Calculations on Cd6Be2Se5Te3 (P3m1) with GGA-PBEsol yield a bulk modulus of 50 GPa.
Calculations on ordered Mg₀.₄Zn₀.₆S₀.₈Se₀.₂ (Imm2, orthorhombic) with PET-OMat-S (machine-learned potential) yield an energy of formation of -1.02 eV/atom.
Calculations on Ta₃WCN₃ (Pm, monoclinic) with DFT-LDA yield an energy of formation of -1.18 eV/atom.
With HLE17, we obtain for Sc2YAlN4 (P4mm) a mean electron mass of 0.33 m_e.
Calculations on LiCdPTe₄ (I4̄, tetragonal) with GGA-PBEsol yield a volume of 32.3 Å³/atom.
Calculations on V₄Pd (I4/mmm, tetragonal) with GGA-PBEsol yield an elastic constant C33 of 276.0 GPa, an elastic constant C44 of 7.51 GPa and a Poisson's ratio (Hill average) of 0.447.
Calculations on BaCrF₆ (R3̄m, rhombohedral) (under 12 GPa pressure) with CHGNet 0.3.0 (machine-learned potential) yield a lowest optical phonon at the zone centre (negative if imaginary) of -78.97 cm⁻¹.
Calculations on Zr4S5Se3 (Pm) with vdW-DF-C09 (remark: doubtful: it includes the strain energy of another functional's geometry) yield an energy of formation of -1.68 eV/atom.
With HSE, we obtain for ordered In₀.₂Al₀.₈Sb (I4̄, tetragonal) (constrained to the GaAl₄Sb₅ lattice) a calculated smallest direct gap of 2.115 eV.
With DFT-LDA, we obtain for AuGaSe₂ (P4₂/m, tetragonal) a bulk modulus of 17 GPa.
Calculations on fluorite-type LaH2 (Fm-3m) with r²SCAN yield a phonon-limited resistivity at 300 K of 21.6 μΩ cm. Experimentally, it has a resistivity of 30 μΩ cm (295 K).
Calculations on Hf₃PtSe₈ (P3̄m1, trigonal) ((0001) plane strained biaxially by -1.6%) with rVV10 (remark: without LO-TO splitting) yield a top optical phonon of 225 cm-1.
With r²SCAN, we obtain for GeSn₄C (Cm, monoclinic) a lattice constant a of 13.77 Å, a lattice constant b of 4.132 Å, a lattice constant c of 5.988 Å, a density of 6.016 g/cm³, a mean distance to the nearest neighbour of 2.306 Å and a β of the conventional cell of 115.0 °.
Calculations on LuTi₂Al₂Ga₂ (Imm2, orthorhombic) with GGA-PBEsol yield a volume of 17.1 Å³/atom.
With PBEsol+SOC, we obtain for NiCN₂ (nickel carbodiimide) (R3̄m, rhombohedral) ((0001) plane strained biaxially by -4.5%) a net moment of 0.00 μB/atom.
With HSE, we obtain for cubic ZrPt₃ ((001) plane strained biaxially by +0.75%) a calculated band gap of 0.00 eV.
Calculations on NbPtCu₄ (F4̄3m, cubic) with MACE-MPA-0 (machine-learned potential) yield a volume of 13.0 Å³/atom.
With GGA-PBEsol, we obtain for Ti₂VSi₂ (P4/mbm, tetragonal) (+1% [110] uniaxial strain) (remark: without LO-TO splitting) a top optical phonon of 485 cm-1.
With HSE, we obtain for AlVO4 (F-43m) (+2% biaxial strain in the (001) plane, other dimensions held) (remark: without LO-TO splitting) a top optical phonon of 1024 cm-1.
With HSE12s, we obtain for Cu₃Ni (R3̄m, rhombohedral) a density of states within about 0.2 eV of the Fermi level of 0.292 states/eV per atom and a mean Fermi velocity of 9.461 10⁵ m/s.
Calculations on HfCuSn (P6̄m2, hexagonal) with HSE yield a lowest optical phonon at the zone centre (negative if imaginary) of 74.32 cm⁻¹.
With rSCAN, we obtain for Be₂ZnSe₃ (Cc, monoclinic) ((001) plane strained biaxially by +1.2%) a calculated band gap of 3.04 eV.
Calculations on La₆Al₃Zn₂Cd (Cmmm, orthorhombic) with r²SCAN+D4+SOC yield a density of states within about 0.4 eV of the Fermi level of 0.742 states/eV per atom and an energy of mixing from La2AlCd and La2AlZn in the P4/mmm structure of 6.712 meV/atom.
With r²SCAN+D3(BJ)-ATM, we obtain for CaCuF₆ (R3̄, rhombohedral) ((0001) plane strained biaxially by -1.6%) a volume of 12.4 Å³/atom.
Calculations on HfIrCu (Cmcm, orthorhombic) ((010) plane strained biaxially by -0.75%) with PET-MAD-S 1.6 (machine-learned potential) yield a lowest optical phonon at the zone centre (negative if imaginary) of 90.22 cm⁻¹.
With DFT-LDA, we obtain for tetragonal potassium azide a volume of 14.8 Å³/atom. Experiment gives it a volume of 16.62 Å³/atom (diffraction).
With SevenNet-0+D3(BJ) (machine-learned potential), we obtain for ordered GaSe₀.₇₅S₀.₂₅ (P6₃mc, hexagonal) ((0001) plane strained biaxially by -1.2%) a volume of 23.5 Å³/atom.
With vdW-DF-C09, we obtain for BaAg₂AlS₄ (I222, orthorhombic) a density of states within about 0.2 eV of the Fermi level of 0.358 states/eV per atom.
Calculations on PbC2Si5 (Cm) with PET-MAD-S 1.6 (machine-learned potential) (remark: doubtful: it relaxed to a cell whose proportions differ from the given one's by over 8%) yield a lowest optical phonon at the zone centre (negative if imaginary) of 71.58 cm⁻¹.
Calculations on ZrCrAu₈ (P4/m, tetragonal) with WC yield a net moment of 0.34 μB/atom.
Calculations on ordered Cd₀.₆Zn₀.₄Se₀.₆S₀.₂Te₀.₂ (Cm, monoclinic) with HSE yield a calculated band gap of 1.30 eV.
With PET-OMat-S (machine-learned potential), we obtain for Mg₂Ga₃ (R3̄m, rhombohedral) a shear modulus (Hill average) of 11.03 GPa, a Young's modulus (Hill average) of 30.25 GPa, an elastic constant C11 of 45.68 GPa, an elastic constant C12 of 31.07 GPa, an elastic constant C13 of 34.69 GPa and an elastic constant C33 of 70.28 GPa.